Task: estimate the r²SCAN result for NaScGe₂O₆ pyroxene (remark: with a line 83% as strong at 790 cm⁻¹).
Answer: frequency of the most intense IR-active phonon from 770 to 1250 cm⁻¹ 830 cm⁻¹

In experiments on MgGeO3 (Pbca), the highest zone-centre phonon is 903 cm⁻¹ (powder, micro-Raman spectroscopy).
Task: estimate the DFT-LDA result for MgGeO3 (Pbca) (window: 770 1250).
Answer: frequency of the most intense IR-active phonon from 770 to 1250 cm⁻¹ 854 cm⁻¹, integrated intensity of the strongest infrared band in the 770–1250 cm⁻¹ region 124 km/mol per formula unit, summed intensity of all IR-active modes within 770–1250 cm⁻¹ per unit volume 6.51 km/mol per Å³, fraction of the full-spectrum IR intensity in the strongest line between 770 and 1250 cm⁻¹ 4 % and frequency of the highest optical mode at q = 0 neglecting LO–TO splitting 913 cm⁻¹